Simulation summary

compound & space group & case & method & result & expt. \\
\hline
ScTi$_6$Nb & P$\bar{6}$m2 & sheared by +4.5% between the [1$\bar{1}$00] and [0001] axes & DFT (PBE) & DOS near E$_F$ (about ±0.2 eV) 1.125 states/eV per atom & - \\
WVO$_4$ & Cmmm & uniaxially strained by +0.5% along [010] & DFT (PBE) & volume 10.9 Å³ per atom & - \\
Co$_2$RuPd$_2$Si$_5$ & P4mm & - & DFT (LDA) & DOS near E$_F$ (about ±0.2 eV) 0.518 states/eV per atom & - \\
SnGeO4 & I41md & - & DFT (PBE) & CBM effective mass 0.18 m_0 & - \\
hafnium disulphide (HfS$_2$) & - & ultrathin sheet & DFT (LDA) & ionization potential 6.61 eV & - \\
GeSiN$_2$O & Cm & (001)-plane biaxial strain: +3% & DFT (LDA) & energy difference ΔE with respect to the unstrained lattice 20.83 meV per atom; half-trace of the in-plane stress tensor (compression negative) 8.918 GPa & - \\
ordered In$_{0.75}$Ga$_{0.25}$P & Cm & +1% [001] uniaxial strain, lateral dimensions fixed & HSE06@PBE & computed E$_{gap}$ 1.24 eV & In0.75Ga0.25P (P63mc): band gap = 1.6 eV (nanostructure, 10 K, photoluminescence assigned to band-to-band emission) \\
lithium bismuthate (LiBiO$_3$) & R$\bar{3}$c & - & DFT (PBEsol) & computed minimum direct band gap 0.709 eV & LiBiO3 (Pccn): optical gap = 1.7 eV (diffuse reflectance) \\